Simulation summary

| compound | symmetry | system | theory | remark | result | expt. |
|---|---|---|---|---|---|---|
| HfTiVN<sub>3</sub>(11-20) slab | P3m1, #156 | t<sub>film</sub> = 6.1 Å | DFT-PBE | doubtful | mean distance to the nearest neighbour 2.003 Å; distance between the film's outermost nuclei 4.698 Å; shortest distance between two atoms 1.915 Å | - |
| rhombohedral indium(III) oxide(0001) slab | - | t<sub>film</sub> = 9.8 Å | PBE0@PBE | - | electron affinity 4.6 eV | In2O3 (Ia-3): electron affinity 4.45 eV |
| LaLuO3 | P21/m | (010) surface, 5.6 Å film | DFT-r2SCAN | - | electron affinity 1.1 eV | - |
| Cd<sub>2</sub>SeTe(11-20) slab | P3m1, #156 | t<sub>film</sub> = 8.8 Å | HSE06+D3(BJ) | - | calculated band gap 2.5 eV | - |
| GeSSe | P3m1 | sheet, 2 layers | DFT (LDA) | - | work function 6.0 eV | - |
| silver hydrogen fluoride (AgHF<sub>2</sub>) | R-3m, #166 | - | DFT-PBEsol | - | volume 14 Å³ per atom | - |
| CsNaF<sub>2</sub> | R-3m, #166 | - | DFT-PBEsol | - | elastic constant C33 53.51 GPa; elastic constant C44 17.56 GPa; Poisson's ratio (Hill average) 0.298; longitudinal speed of sound in a polycrystal 3.372 km/s; transverse speed of sound in a polycrystal 1.810 km/s; elastic Debye temperature 225.8 K | - |
| chalcopyrite copper indium diselenide(110) slab | I-42d, #122 | t<sub>film</sub> = 6.1 Å | DFT-PBE | - | ionization potential 5.2 eV | CuInSe2 (I-42d): ionisation energy 5.65 eV (single crystal, (011) face, photoelectron spectroscopy) |